{"compound": "Y2S3", "space_group": "C2/m", "experiment": "Y2S3 (P21/m): volume 23.57 Å³/atom (293 K, diffraction)", "method": "r2SCAN meta-GGA", "volume [Å³ per atom]": 26}